Calculated properties

Task: estimate the DFT-r2SCAN result for cubic Mg6SnS8 [Fm-3m, cubic].
Answer: computed smallest direct gap 1.867 eV

Task: estimate the BLYP+D3(BJ) result for Ag2HgGeS4 [I-42m].
Answer: volume 23.6 Å³/atom

Q: What does DFT-r2SCAN give for orthorhombic Sn8SSe6Te [Cmmm, orthorhombic]?
A: The density is 5.979 g/cm³, the mean distance to the nearest neighbour is 2.985 Å, the lattice constant a is 8.528 Å, the lattice constant b is 24.16 Å, the lattice constant c is 4.268 Å and the mean distance from the Sn site to its 6 nearest neighbours is 3.019 Å.

Q: What does DFT-r2SCAN give for B3 zinc oxide (-2.4% uniaxial strain along [110]) (remark: without LO-TO splitting)?
A: The highest zone-center phonon is 407 cm-1.
When ZnO (P63mc) is measured, the highest zone-centre phonon is 552 cm⁻¹ (the silent B1 mode, at 10 K, by inelastic neutron scattering, on a single crystal).

Q: What does MS1 give for rhombohedral perovskite lanthanum aluminate (-1.6% uniaxial strain along [0001])?
A: The volume is 10.9 Å³/atom.
Experiment gives unstrained LaAlO3 (R-3c) a volume of 11.05 Å³/atom (diffraction).

Task: estimate the DFT-r2SCAN result for orthorhombic MgZn4S3Te2 [Imm2, orthorhombic] (+2% uniaxial strain along [100], other dimensions held).
Answer: energy relative to the unstrained cell 3.009 meV/atom and uniaxial stress, positive in tension 1.994 GPa

Task: estimate the DFT-r2SCAN result for tetragonal RhCu5 [P4/mmm, tetragonal] (on the lattice of AuCu5).
Answer: density of states within about 0.2 eV of the Fermi level 0.696 states/eV per atom, Drude plasma energy (mean over directions) 5.561 eV, Drude plasma energy (in the basal plane) 5.972 eV, Drude plasma energy (along c) 4.632 eV, resistivity times mean free path, ρλ (mean over directions) 8.557 10⁻¹⁶ Ω m² and resistivity times mean free path, ρλ (in the basal plane) 7.219 10⁻¹⁶ Ω m²

Task: estimate the DFT-r2SCAN result for C15 TaV2 (-1.6% biaxial strain in the (111) plane).
Answer: density of states within about 0.2 eV of the Fermi level 1.372 states/eV per atom, energy relative to the unstrained cell 3.380 meV/atom and mean in-plane stress, positive in tension -3.359 GPa

Task: estimate the DFT-PBEsol result for rhombohedral Hf3Al2B4 [R32, rhombohedral] (remark: without LO-TO splitting).
Answer: highest zone-center phonon 757 cm-1

Task: estimate the PET-OMat-S (machine-learned potential) result for Al3P2As [I-4m2].
Answer: shear modulus (Hill average) 44.28 GPa, Young's modulus (Hill average) 111.5 GPa, elastic constant C11 145.0 GPa, elastic constant C12 30.30 GPa, elastic constant C13 56.73 GPa and elastic constant C33 116.7 GPa

Task: estimate the DFT-PBEsol result for monoclinic InGa3PSb3 [Cm, monoclinic].
Answer: volume 22.2 Å³/atom

Task: estimate the DFT-PBEsol result for γ-TiCu [P4/nmm] (-2.4% biaxial strain in the (100) plane).
Answer: volume 13.6 Å³/atom
In experiments on unstrained TiCu (P4/nmm), the volume is 14.22 Å³/atom (diffraction).